Computed values

* TaNb2Ru3GeSi2 [Amm2, orthorhombic]: DFT-PBEsol average volume per atom 14.7 Å³ per atom
* LaRhNiSi2 [P4/nmm, tetragonal]: MACE-MPA-0 (machine-learned potential) average volume per atom 16.9 Å³ per atom
* YScPd2 [Immm, orthorhombic]: DFT-PBEsol average volume per atom 19.1 Å³ per atom
* Ti3Fe5RuSi3 [Imm2, orthorhombic]: DFT-PBEsol average volume per atom 11.5 Å³ per atom
* Ti4Ta3MoC6 [P1, triclinic]: DFT-PBEsol average volume per atom 11.7 Å³ per atom
* CsKH2Br4 [I422, tetragonal]: DFT-PBEsol average volume per atom 30.9 Å³ per atom
* SrMn2Ge2 [Fmmm, orthorhombic]: DFT-HSE06 average volume per atom 21.6 Å³ per atom
* Ca3LaInSnGe4 [Pm]: BEEF-vdW average volume per atom 25.8 Å³ per atom
* ZrMn6AlSn5 [P-6m2, hexagonal]: DFT-r2SCAN average volume per atom 18.4 Å³ per atom
* HfNi2B2 [I4/mmm]: DFT-r2SCAN average volume per atom 10.1 Å³ per atom
* Cu4Ge [I4/m, tetragonal]: DFT-PBEsol average volume per atom 12.0 Å³ per atom
* Au [R-3m, rhombohedral]: PET-MAD-S 1.6 (machine-learned potential) average volume per atom 17.9 Å³ per atom; vs lab value: Au (Fm-3m): volume = 16.96 Å³/atom (diffraction)